With r²SCAN, we obtain for YScS₃ (yttrium scandium sulfide) (Cmcm) an enthalpy of formation of -2.30 eV/atom.
With r²SCAN, we obtain for Li₂Si₂O₅ (Pbcm) an enthalpy of formation of -2.83 eV/atom. In the lab, Li2Si2O5 (Ccc2) shows a formation enthalpy of -2560 kJ/mol (powder, 298.15 K, hydrofluoric acid solution calorimetry).
With r²SCAN, we obtain for Mg₁₂Pt₉Zn₄ intermetallic (R3̄m) an enthalpy of formation of -0.66 eV/atom.
With r²SCAN, we obtain for Co5ZnGeSi (Pmmn) an enthalpy of formation of -0.12 eV/atom.
Calculations on CaMgNi₄ intermetallic (F4̄3m) with r²SCAN yield an enthalpy of formation of -0.14 eV/atom.
Calculations on GeMo₂O₈ (Pnnm) with HSE06 yield an enthalpy of formation of -1.80 eV/atom.
With r²SCAN, we obtain for PbSr₆GeO₂ (R32) an enthalpy of formation of -1.63 eV/atom.
With r²SCAN+rVV10, we obtain for BaCuInS₃ (barium copper indium sulfide) (Cm) an enthalpy of formation of -1.19 eV/atom.
Calculations on LaCdAsSe (P3m1) with r²SCAN+rVV10 yield an enthalpy of formation of -1.32 eV/atom.
Calculations on CsYCu2OI4 (P2/m) with r²SCAN yield an enthalpy of formation of -1.49 eV/atom.
Calculations on hexagonal Al₄SiC₄ with HSE06 yield an enthalpy of formation of -0.05 eV/atom.
Calculations on Al₃CaRbSi₅O₁₆ (P1̄) with r²SCAN+rVV10 yield an enthalpy of formation of -3.16 eV/atom.
Calculations on Sc2InS4 (Fd-3m) with r²SCAN yield an enthalpy of formation of -1.71 eV/atom.
With r²SCAN, we obtain for BaSi4O9 (Ama2) an enthalpy of formation of -3.09 eV/atom.
With r²SCAN, we obtain for GaAl3O6 (Pna21) an enthalpy of formation of -2.98 eV/atom.
With r²SCAN+rVV10, we obtain for K₂Pd intermetallic (Fm3̄m) an enthalpy of formation of 0.14 eV/atom.
With r²SCAN, we obtain for ErAuO₂ (erbium gold oxide) (R3̄m) an enthalpy of formation of -2.50 eV/atom.
Calculations on Fe₂WO₆ (iron tungsten oxide) (Pbcn) with r²SCAN+U yield an enthalpy of formation of -1.91 eV/atom.
With r²SCAN, we obtain for PdTi₅Te₁₀ (palladium titanium telluride) (Cm) an enthalpy of formation of -0.76 eV/atom.
With r²SCAN+rVV10, we obtain for CdTe (cadmium telluride) (Pnnm) an enthalpy of formation of -0.48 eV/atom. Measurements on CdTe (F-43m) find a formation enthalpy of -92.5 kJ/mol (single crystal, 298 K).
Calculations on HgCd₂ZnO₄ (mercury cadmium zinc oxide) (I4̄) with r²SCAN yield an enthalpy of formation of -1.04 eV/atom.
With r²SCAN, we obtain for TiWC₂ (titanium tungsten carbide) (R3̄m) an enthalpy of formation of -0.50 eV/atom.
Calculations on Sc₃₄SrO₆N₂₉ (I4/m) with r²SCAN yield an enthalpy of formation of -2.38 eV/atom.
With GGA-PBEsol, we obtain for Pt4Ag3Au5 (P-62m) an enthalpy of formation of 0.01 eV/atom.